Calculations on cubic perovskite strontium metasilicate (at 10 GPa) with r2SCAN yield a volume of 9.4 Å³/atom. Experimentally, SrSiO3 (C2/c) at ambient pressure has a volume of 14.87 Å³/atom (293 K, diffraction).
With LDA, we obtain for HgZnCdSe₃ (space group Cc) a volume of 26.1 Å³/atom.
Calculations on Ba₂Au₃Ga (space group Pmm2) with r2SCAN yield a volume of 28.2 Å³/atom.
Calculations on Rb₂AuAgSe₂ (space group C2/m) with PBEsol yield a volume of 35.3 Å³/atom.
With PBEsol, we obtain for MoIr4Al3 (space group P4/mmm) a volume of 13.9 Å³/atom.
With PBEsol, we obtain for Mo₃AlGa₂Sb₃ (space group Fmm2) (-1.6% biaxial strain in the (100) plane) a volume of 16.5 Å³/atom.
Calculations on La₂InAl (space group Fm3̄m) with SevenNet-0 (machine-learned potential) yield a volume of 29.4 Å³/atom.
Calculations on GaAl₄AsSb₄ (space group R3m) (-1.5% biaxial strain in the (0001) plane) with PBEsol yield a volume of 27.3 Å³/atom.
With SevenNet-l3i5 (machine-learned potential), we obtain for Zn₂InN (space group R3̄m) a volume of 16.0 Å³/atom.
Calculations on InAl₂As₂P (space group P3m1) with r2SCAN yield a volume of 23.8 Å³/atom.
Calculations on GaAl₂BN₄ (space group I4̄) (at 8 GPa) with PBEsol yield a volume of 9.1 Å³/atom.
With HISS, we obtain for LiO (dilithium peroxide) (space group C2/m) a volume of 8.7 Å³/atom. As measured, LiO (P63/mmc) has a volume of 8.47 Å³/atom (diffraction).